DFT results

| Compound | Symmetry | System | Theory | Remark | Result | experiment |
|---|---|---|---|---|---|---|
| trigonal Al1 C1 N1 Si1 | P3m1 | +3% isotropic strain within the (11$\bar{2}$0) plane | LDA | - | strain energy per atom 27.08 meV/atom; mean in-plane stress σ$_∥$ (positive = tensile) 13.91 GPa | - |
| tetragonal Rh1 Ti2 | I4/mmm | -1% isotropic strain within the (100) plane | HSE | - | minimum optical phonon frequency ω$_{min}$ at the Γ point (imaginary modes negative) 182.3 cm⁻¹ | - |
| rhombohedral Cl6 Ge1 Na2 Sn1 | R3 | -1.5% strain applied along the [1$\bar{1}$00] axis | PET-OMat-S (machine-learned potential) | - | cell volume per atom 31.2 Å³ per atom | - |
| rock salt SrO | - | +1.6% equibiaxial strain in (001), other strain components zero | GGA-PBEsol | - | strain energy per atom 5.581 meV/atom; mean in-plane stress σ$_∥$ (positive = tensile) 3.343 GPa | - |
| trigonal BaSi$_2$ | P$\bar{3}$m1 | +2.4% strain applied along the [0001] axis | r²SCAN | - | density of electronic states g(E) within roughly 0.2 eV on either side of the Fermi level 0.254 states/eV per atom; mean carrier speed at the Fermi energy 5.603 10⁵ m/s; strain energy per atom 3.015 meV/atom; uniaxial stress σ (positive in tension) 1.712 GPa | - |
| trigonal Ag1 Sc1 Se2 | P3m1 | - | PET-OMat-S (machine-learned potential) | - | bulk modulus K 58 GPa | - |
| orthorhombic F7 In1 Lu1 Sc1 | Amm2 | - | SevenNet-0 (machine-learned potential) | - | cell volume per atom 15.8 Å³ per atom | - |
| Ca3Sb2S4Te2 | R-3m | - | HSE06+D3(BJ) | - | computed E$_g$^dir 1.397 eV; hole effective mass (harmonic mean over directions) 0.595 m0; modulus of rigidity (Hill average) 34.36 GPa; Young's modulus E in the Hill approximation 84.50 GPa; elastic stiffness coefficient c$_{11}$ 108.1 GPa; elastic stiffness coefficient c$_{12}$ 27.51 GPa | - |
| monoclinic K2 Pb2 S3 | C2/m | - | GGA-PBEsol | - | aggregate shear-wave velocity V$_S$ 1.478 km/s; elastic Debye temperature θ$_D$ 154.2 K | - |
| monoclinic Hf1 Pt1 S8 Ti2 | C2/m | - | GGA-PBEsol | - | bulk modulus K 46 GPa | - |
| cubic As1 Cu3 Te4 | P$\bar{4}$3m | at p = 0.5 GPa | mBEEF | - | computed electronic band gap 0.00 eV | - |
| monoclinic Al1 As1 P1 Tl1 | Cm | - | LDA | doubtful: the gap is so narrow that the bands may be inverted | m$_e$* 0.04 m0 | - |
| tetragonal Cu4 Mn1 Se4 | I$\bar{4}$2m | at p = 8 GPa | HSE | - | cell volume per atom 18.0 Å³ per atom | - |
| ScNiAs | F-43m | - | LDA | - | elastic stiffness coefficient c$_{44}$ 83.86 GPa; polycrystalline Poisson's ratio ν (Hill average) 0.259; longitudinal wave velocity of the polycrystalline aggregate 6.215 km/s; aggregate shear-wave velocity V$_S$ 3.542 km/s; elastic Debye temperature θ$_D$ 471.1 K | - |
| 2H-InAs | - | +1.6% strain applied along the [0001] axis | SCAN0 | - | computed electronic band gap 1.19 eV | InAs (wurtzite, P63mc): band gap 0.48 eV (nanostructure, 10 K, polarized photocurrent spectroscopy) |
| cubic Mn4 Sc1 Zr1 | F$\bar{4}$3m | - | GGA-PBEsol | - | formation energy from the elements -0.20 eV per atom | - |
| Sr2AgAuO4 | C2/m | +1% biaxial strain in the (100) plane | HSE | - | a 6.993 angstrom; b-axis length 9.951 angstrom; c-axis lattice parameter 3.645 angstrom; density 7.124 g/cm^3; mean nearest-neighbour distance 2.149 angstrom; shortest Sr–X distance (X in the first shell) 2.553 angstrom | - |
| cubic B1 Cu6 Y2 | Fm$\bar{3}$m | - | r²SCAN | - | formation energy from the elements 0.03 eV per atom | - |
| orthorhombic Cu$_3$Ge | - | -1% strain applied along the [001] axis | r²SCAN+D3(BJ)-ATM | - | density of electronic states g(E) within roughly 0.2 eV on either side of the Fermi level 0.257 states/eV per atom; strain energy per atom 0.320 meV/atom; uniaxial stress σ (positive in tension) -1.086 GPa | - |
| tetragonal N4 Nb1 Ti1 Zr2 | I4/mmm | - | GGA-PBEsol | - | minimum optical phonon frequency ω$_{min}$ at the Γ point (imaginary modes negative) 168.4 cm⁻¹ | - |
| Pb3SnTe4 | C2/m | - | HSE | - | computed E$_g$^dir 0.877 eV | - |
| hexagonal Al3 Cu2 Ni1 Y3 | P$\bar{6}$2m | - | MACE-MPA-0 (machine-learned potential) | - | bulk modulus K 77 GPa | - |
| CdZn4O5 | R3m | - | HSE | - | a 3.291 angstrom; c-axis lattice parameter 40.69 angstrom; density 5.923 g/cm^3; mean nearest-neighbour distance 1.987 angstrom; shortest O–X distance (X in the first shell) 1.954 angstrom; maximum first-shell bond length around oxygen 2.202 angstrom | - |
| orthorhombic Al1 Ga2 N3 | Imm2 | - | HSE | - | computed electronic band gap 3.77 eV | Al1 Ga2 N3 (alloy, P63mc): band gap 4.09 eV (film, photoluminescence peak) |
| orthorhombic Al3 As4 In1 | Amm2 | - | BEEF-vdW | - | cell volume per atom 25.2 Å³ per atom | - |
| monoclinic N6 Sc5 Y1 | P2/m | - | GGA-PBEsol | without LO-TO splitting | top zone-centre optical mode 645 cm⁻¹ | - |
| cyclohexaselenium (Se) | - | - | DD-PBE0 | - | computed E$_g$^dir 2.478 eV | Se (P3221): smallest direct gap 1.95 eV (at an unstated temperature) |
| monoclinic Bi1 La1 Rb2 Te4 | P2/m | - | r²SCAN | - | a 8.111 angstrom; b-axis length 4.678 angstrom; c-axis lattice parameter 8.934 angstrom; density 5.290 g/cm^3; mean nearest-neighbour distance 3.322 angstrom; lattice angle β of the conventional cell 107.6 ° | - |
| rhombohedral Ge3 Pb5 | R3m | - | GGA-PBEsol | - | density of electronic states g(E) within roughly 0.2 eV on either side of the Fermi level 0.241 states/eV per atom | - |
| rhombohedral K1 Sc1 Te2 | R$\bar{3}$m | - | r²SCAN+D3(BJ)-ATM | - | formation energy from the elements -1.51 eV per atom | - |
| orthorhombic Be2 Cd1 S2 Se1 | Imm2 | -0.8% strain applied along the [100] axis | GGA-PBEsol | - | minimum optical phonon frequency ω$_{min}$ at the Γ point (imaginary modes negative) 81.67 cm⁻¹; average high-frequency dielectric constant 6.261; polarization-averaged long-wavelength refractive index 2.502 | - |
| rhombohedral Al2 As5 In3 | R3m | +4.5% strain applied along the [0001] axis | MACE-MPA-0 (machine-learned potential) | - | minimum optical phonon frequency ω$_{min}$ at the Γ point (imaginary modes negative) 32.62 cm⁻¹ | - |